Calculated properties

| Formula | Symmetry | System | Method | Remark | Result | experimental value |
|---|---|---|---|---|---|---|
| C3H3N7S3 | P-1, No. 2 | - | HISS | - | theoretical band gap Eg 2.15 eV | - |
| C2F6O | P2_1/m, No. 11 | - | rev-vdW-DF2 | - | enthalpy of formation -1.26 eV/atom | - |
| RuO4 | C2/c | at 2 GPa | GW (G0W0 from r²SCAN) | - | theoretical band gap Eg 5.07 eV | - |
| SnB2ZrO6 | R-3, No. 148 | - | MACE-MPA-0 (machine-learned potential) | - | c44 26.13 GPa; Poisson's ratio from the Hill-averaged bulk and shear moduli 0.341; longitudinal sound velocity vl (polycrystalline) 5.940 km s⁻¹; S-wave velocity of the polycrystalline material 2.920 km s⁻¹; ΘD (elastic) 419.4 K | - |
| Co2FeNiS6 | R3 | +1.5% uniaxial strain along [0001] | LDA | - | density of states within about 0.2 eV of the Fermi energy 0.444 states/eV per atom | - |
| POI3 | Pmn2_1, No. 31 | +1.5% uniaxial strain along [001], other dimensions held | PET-MAD-S 1.6+D3(BJ) (machine-learned potential) | - | strain energy per atom 0.207 meV/atom; applied uniaxial stress (σ > 0 for tension) 0.119 GPa | - |
| PuGa2 | P6/mmm | - | r2SCAN | - | cell volume per atom 20.1 Å3/atom | - |
| Nb3VO10 | P1, No. 1 | +1.6% biaxial strain in the (001) plane, other dimensions held | HSE06 | - | theoretical lowest direct band-gap energy E_dir 3.504 eV | - |
| ordered ScTe0.5Se0.5 | P4/mmm, No. 123 | - | r2SCAN | - | density of states within about 0.2 eV of the Fermi energy 0.701 states/eV per atom; mean Fermi speed 5.535 10⁵ m/s; modulus of rigidity (Hill average) 36.18 GPa; aggregate Young's modulus Y (VRH) 93.58 GPa; c11 122.9 GPa; c12 80.42 GPa | - |
| BeHgZnCdS4 | Cm, No. 8 | - | DD-RSH-CAM | - | theoretical lowest direct band-gap energy E_dir 2.602 eV | - |
| LaCuO3 | R-3c, No. 167 | - | r2SCAN | - | density of states within about 0.2 eV of the Fermi energy 0.258 states/eV per atom | - |
| Pt2Ni2AgRu3 | I4mm, No. 107 | - | PBEsol | doubtful: it relaxed to a cell whose proportions differ from the given one's by over 8% | cell volume per atom 13.4 Å3/atom | - |
| Ta2W3Mo2 | R-3m, No. 166 | - | PBEsol+DMFT | - | maximum dynamically screened moment of a d shell in the paramagnetic state 0.000 μ_B; largest unscreened (instantaneous) d-shell local moment 1.711 μ_B; quasiparticle mass enhancement 1/Z 1.022 | - |
| rhombohedral Bi2Se3 | R-3m, No. 166 | +1% uniaxial strain along [11-20] | r²SCAN+D3(BJ) | - | cell volume per atom 29.1 Å3/atom | unstrained Bi2Se3 (R-3m): volume = 28.38 Å³/atom (diffraction) |
| Ru2Al3 | I4/mmm | +1.5% uniaxial strain along [100], other dimensions held | r²SCAN-L | - | theoretical band gap Eg 0.00 eV | - |
| LaFe4Al8 | I4/mmm, No. 139 | - | r²SCAN+rVV10 | doubtful | cell volume per atom 15.1 Å3/atom | - |
| K2CaPbBr6 | Fm-3m | - | LDA | doubtful | electron band mass 0.42 m_e | - |
| Pd2Au3AgIn3 | P-62m, No. 189 | at 5 GPa | LDA | - | theoretical band gap Eg 0.00 eV | - |
| NpCo2 | Fd-3m | - | LDA | - | density of states within about 0.2 eV of the Fermi energy 1.951 states/eV per atom; spin polarization near the Fermi level 43.67 %; highest spin magnetic moment among all atomic sites 1.747 μ_B | ordered moment = 0.5 μB (cubic Laves phase (MgCu2 type), for Np, neutron diffraction or Mössbauer) |
| Cu5Zn2Ga | I4/mmm, No. 139 | +2.4% uniaxial strain along [110] | MACE-MPA-0 (machine-learned potential) | - | strain energy per atom 1.407 meV/atom; applied uniaxial stress (σ > 0 for tension) 1.316 GPa | - |
| Cu2HgSiS4 | Pmn21 | - | mBJ | - | theoretical lowest direct band-gap energy E_dir 0.928 eV | - |
| A15 Zr3Au | - | - | LDA | - | density of states within about 0.2 eV of the Fermi energy 1.118 states/eV per atom | - |
| hexagonal Mn3Ge | P6_3/mmc, No. 194 | +1.5% uniaxial strain along [0001], other dimensions held | r2SCAN | doubtful | spin polarization near the Fermi level -35.93 % | - |
| Fe6CoSi7 | P4/mmm | - | PBEsol | without LO-TO splitting | highest optical phonon frequency at Γ 492 cm^-1 | - |
| BaPtTeSe6 | P312, No. 149 | - | r2SCAN | - | enthalpy of formation -0.48 eV/atom | - |
| Ni4Ag3 | I4/mmm, No. 139 | - | PET-OMat-S (machine-learned potential) | - | bulk modulus B0 133 GPa | - |
| SrMoS3 | Pm-3m, No. 221 | - | RPA@r²SCAN | - | enthalpy of formation -1.16 eV/atom | - |
| HfTaSnTe6 | P3m1, No. 156 | - | r²SCAN+D3(BJ) | - | cell volume per atom 30.2 Å3/atom | - |
| SnPtS3Te | P3m1 | +1.6% uniaxial strain along [11-20] | rev-vdW-DF2 | - | cell volume per atom 22.9 Å3/atom | - |
| ordered HfGe0.5Si0.5O4 | P-4m2, No. 115 | - | HSE06@PBE | - | theoretical lowest direct band-gap energy E_dir 4.938 eV | - |
| ordered ZrSSe0.5Te0.5 | Cm, No. 8 | - | rev-vdW-DF2 | - | density of states within about 0.2 eV of the Fermi energy 0.143 states/eV per atom | - |
| B2 VRu | Pm-3m, No. 221 | +1.2% uniaxial strain along [111] | SCAN | - | theoretical band gap Eg 0.00 eV | unstrained VRu (CsCl type, Pm-3m): band gap = 0 eV (a metal, no gap) |